{"formula": "monoclinic Cu2CdSnS3Se", "sg": "No. 9", "xc": "PBEsol", "volume [Å³/atom]": 21.6}
{"formula": "tetragonal lanthanum palladium aluminum silicide La2Pd4Al3Si", "sg": "No. 115", "xc": "PBEsol", "volume [Å³/atom]": 18.9}
{"formula": "orthorhombic Ga4Al3P2As5", "sg": "No. 44", "case": "at 4 GPa", "xc": "HSE06", "volume [Å³/atom]": 21.1}
{"formula": "cubic intermetallic RhPdIn2", "sg": "No. 225", "xc": "LDA", "volume [Å³/atom]": 16.4}
{"formula": "tetragonal intermetallic Co3Ga2Al", "sg": "No. 139", "case": "I4/mmm order with 67% unlike pairs", "xc": "SevenNet-0 (machine-learned potential)", "volume [Å³/atom]": 11.9}
{"formula": "L12 ZrPt3", "sg": "No. 221", "xc": "r2SCAN", "volume [Å³/atom]": 16.3, "expt.": "volume = 15.88 Å³/atom (diffraction)"}
{"formula": "C3FN", "sg": "P21/m", "case": "at 3 GPa", "xc": "HSE06+D3", "volume [Å³/atom]": 13.0}
{"formula": "Co7CuN2", "sg": "P4/mmm", "xc": "PBEsol", "volume [Å³/atom]": 9.9}
{"formula": "Pb2SeTe", "sg": "Fd-3m", "xc": "HSE06", "volume [Å³/atom]": 31.8}
{"formula": "orthorhombic titanium niobium molybdenum sulfide Ti2NbMoS8", "sg": "No. 25", "case": "-1% uniaxial strain along [100]", "xc": "r2SCAN+rVV10", "volume [Å³/atom]": 19.0}
{"formula": "rhombohedral KBiSeTe", "sg": "No. 160", "xc": "rVV10", "volume [Å³/atom]": 34.4}
{"formula": "orthorhombic InB3N3P", "sg": "No. 38", "case": "at 6 GPa", "xc": "SevenNet-0 (machine-learned potential)", "volume [Å³/atom]": 12.8}
{"formula": "orthorhombic intermetallic PtAu4", "sg": "No. 71", "xc": "SevenNet-l3i5 (machine-learned potential)", "volume [Å³/atom]": 17.5}
{"formula": "trigonal calcium magnesium oxide Ca2MgO3", "sg": "No. 164", "xc": "PBEsol", "volume [Å³/atom]": 12.2}
{"formula": "cubic intermetallic Cr2Ir", "sg": "No. 227", "case": "+0.5% biaxial strain in the (001) plane", "xc": "r2SCAN", "volume [Å³/atom]": 12.2}
{"formula": "orthorhombic zirconium oxide (ZrO2)", "sg": "No. 60", "xc": "r2SCAN", "volume [Å³/atom]": 12.5, "expt.": "ZrO2 (P21/c): volume = 11.72 Å³/atom (diffraction)"}